1. F5K6MoO6P in P3m1: DFT (r2SCAN) ΔH_f -2.65 eV per atom
2. Ba3F2Fe2O5 in I4/mmm: DFT (r2SCAN) volume per atom 15.4 Å³/atom
3. Ba2Fe2O5 (dibarium ferrite) in P4/mmm: DFT (r2SCAN) ΔH_f -2.30 eV per atom
4. PbFCl-type FHoS: DFT (r2SCAN) ΔH_f -3.36 eV per atom
5. Fe6MnN2Pt in Fm-3m: DFT (r2SCAN) magnetic moment 2.00 μB/atom
6. Cs2MnCl4 (cesium tetrachloromanganate(II)) in I4/mmm: r2SCAN+U+rVV10 misfit strain for the best symmetry-preserving match to ZnO(0001) 3.9 %, area of the smallest interface cell matching the ZnO(0001) substrate to within 2% 54 Å², lattice mismatch strain with Ni(001) for the best simple match that retains symmetry 3.9 %, epitaxial strain on ZnO(0001) (best simple match) 3.9 %
7. Heusler AlMnNi2: DFT (r2SCAN) volume per atom 12.0 Å³/atom
8. La2NiO4 in I4/mmm: r2SCAN+U volume per atom 13.5 Å³/atom [experiment: volume = 13.52 Å³/atom (diffraction)]
9. BeAl2O4 (beryllium aluminum oxide) in Fd-3m: DFT (r2SCAN) in-plane strain for the best match to the Si(001) substrate without symmetry breaking 0.1 %, minimal coincident interface area (MCIA) with Si(001) at 2% tolerance 30 Å², lattice mismatch strain with Si(001) for the best simple match that retains symmetry 0.1 %, lattice mismatch strain with Si(001) at the best simple match 0.1 %
10. La2Mn2O3Se2 in I4/mmm, transition: Néel: r2SCAN fit to orders, mean field mean-field Néel temperature T_N from energy mapping 518 K
11. Bi2Mn2O3Se2 in I4/mmm: DFT (r2SCAN) ΔH_f -1.20 eV per atom
12. CmNiSnH2 in P6_3/mmc: DFT-PBEsol PBEsol energy gap between non-f states at the valency found in the Hubbard-I limit 0.0 eV